compound	symmetry	experiment	theory	remark	result
CuFeSe2	R3m	-	r²SCAN	-	largest atomic moment 3.41 μB; magnetisation 0.00 T; lead of parallel spins over the best other order -196 meV per magnetic atom
triclinic Tl₄Cu₃F₁₂	P1̄	-	GGA-PBE	-	largest atomic moment 0.69 μB; magnetisation 0.04 T; lead of parallel spins over the best other order -27 meV per magnetic atom
tetragonal Sr₂FeSbO₆	I4/m	-	r²SCAN	-	largest atomic moment 3.90 μB; magnetisation 0.00 T; lead of parallel spins over the best other order -61.1 meV per magnetic atom
rhombohedral CoTiF₆	R3̄	-	r2SCAN+U	-	largest atomic moment 2.65 μB; magnetisation 0.00 T; lead of parallel spins over the best other order -1 meV per magnetic atom
CeOF	P4/nmm	-	r²SCAN	-	largest atomic moment 0.93 μB; magnetisation 0.25 T; lead of parallel spins over the best other order 1 meV per magnetic atom
tetragonal Cu₂ThO₄	I4₁/a	-	r²SCAN	-	largest atomic moment 0.60 μB; magnetisation 0.00 T; lead of parallel spins over the best other order -14 meV per magnetic atom
MnCuAs	Pnma	ordered moment 4.3 μB (for Mn, give or take 0.2, at 6 K, by neutron diffraction, on a single crystal of Cu₀.₉₈Mn₀.₉₆As)	GGA-PBE	-	largest atomic moment 3.55 μB; magnetisation 0.00 T; size of the spin polarisation at Fermi level 0.0 %; lead of parallel spins over the best other order -191 meV per magnetic atom
monoclinic La₂YMnO₆	P2₁/c	-	r²SCAN	the magnetic order is undecided	largest atomic moment 3.26 μB; magnetisation 0.33 T; lead of parallel spins over the best other order 0.0 meV per magnetic atom
rhombohedral NaMnTiI₇	R3	-	GGA-PBE	-	largest atomic moment 4.13 μB; magnetisation 0.00 T; lead of parallel spins over the best other order -2 meV per magnetic atom
Fe4Co3	R-3m	-	r²SCAN	-	largest atomic moment 3.01 μB; magnetisation 2.44 T; size of the spin polarisation at Fermi level 34 %; lead of parallel spins over the best other order 165 meV per magnetic atom
cubic Mn₉Fe₄Si₃	P4̄3m	-	r²SCAN	-	largest atomic moment 3.30 μB; magnetisation 0.68 T; size of the spin polarisation at Fermi level 99 %
monoclinic RbAgF₅	P2₁	-	r2SCAN+rVV10	-	largest atomic moment 0.33 μB; magnetisation 0.00 T; lead of parallel spins over the best other order -24 meV per magnetic atom
monoclinic BaCoS₂	P2₁/m	BaCoS2 (P4/nmm): ordered moment 3 μB (for Co, roughly, by neutron diffraction, on a powder)	r2SCAN+rVV10	-	largest atomic moment 2.22 μB; magnetisation 0.00 T; lead of parallel spins over the best other order -122 meV per magnetic atom
Rh7B2	C2/m	-	r²SCAN	-	largest atomic moment 0.77 μB; magnetisation 0.34 T; size of the spin polarisation at Fermi level 11 %; lead of parallel spins over the best other order 3 meV per magnetic atom
orthorhombic BaNiO₂	Ima2	-	r2SCAN+U	-	largest atomic moment 1.50 μB; magnetisation 0.00 T; lead of parallel spins over the best other order -87 meV per magnetic atom
RbMn2AsTe	I4mm	-	r2SCAN+rVV10	-	largest atomic moment 4.04 μB; magnetisation 0.00 T; lead of parallel spins over the best other order -383 meV per magnetic atom
MnPd3O4	Cmmm	-	r2SCAN+U	-	largest atomic moment 4.04 μB; magnetisation 0.00 T; lead of parallel spins over the best other order -14 meV per magnetic atom
tetragonal SrMnRuAs₂	P4/nmm	-	r²SCAN	-	largest atomic moment 3.90 μB; magnetisation 0.00 T; size of the spin polarisation at Fermi level 0.0 %; lead of parallel spins over the best other order -395 meV per magnetic atom
double perovskite Ba₂CuWO₆	-	-	GGA-PBE	-	largest atomic moment 0.59 μB; magnetisation 0.08 T; size of the spin polarisation at Fermi level 27 %; lead of parallel spins over the best other order 0.0 meV per magnetic atom
rhombohedral Mn₂AsBr	R3̄m	-	r2SCAN+U+rVV10	-	largest atomic moment 4.24 μB; magnetisation 0.00 T; lead of parallel spins over the best other order -226.1 meV per magnetic atom
tetragonal FeSbO₄	I4₁md	-	r2SCAN+U	-	largest atomic moment 4.00 μB; magnetisation 0.00 T; lead of parallel spins over the best other order -102 meV per magnetic atom
rhombohedral Mn₄As₂Te	R3̄m	-	r2SCAN+rVV10	-	largest atomic moment 4.27 μB; magnetisation 0.00 T; lead of parallel spins over the best other order -287 meV per magnetic atom
Mg3Co5B2	Pbam	-	r²SCAN	-	largest atomic moment 1.36 μB; magnetisation 0.00 T; size of the spin polarisation at Fermi level 0.0 %
triclinic KFe₃O₆·2H₂O	P1	-	r2SCAN+U	the magnetic order is undecided	largest atomic moment 3.98 μB; magnetisation 0.50 T; lead of parallel spins over the best other order -29 meV per magnetic atom